SnZr2SSe5 (P3m1) by HSE06+D3(BJ) → theoretical band gap Eg 0.85 eV
Li3PTeSe3 (Cm), +1.5% biaxial strain in the (100) plane, other dimensions held by HSE06 → theoretical band gap Eg 2.51 eV
CoMn8 (I4/mmm) by HISS (remark: not the ground state; doubtful) → theoretical band gap Eg 0.00 eV
barium copper oxide BaCu2O3 (Cmmm) by vdW-DF3-opt2 → theoretical band gap Eg 0.00 eV
barium nickel phosphide BaNi2P2 (I4/mmm), +2.4% biaxial strain in the (001) plane by HSE06 → theoretical band gap Eg 0.00 eV [experiment: unstrained BaNi2P2 (I4/mmm): band gap 0 eV (a metal, no gap)]
cubic antiperovskite Mg3NSb by PBEsol0 → theoretical band gap Eg 2.05 eV [experiment: Mg3NSb (Pm-3m): smallest direct gap 1.3 eV (film, 295 K, optical absorption onset)]
Sr6S5Se (C2/m), +0.75% biaxial strain in the (001) plane by TASK → theoretical band gap Eg 3.91 eV
intermetallic Rh3Pt (Cmmm) by rev-vdW-DF2 → theoretical band gap Eg 0.00 eV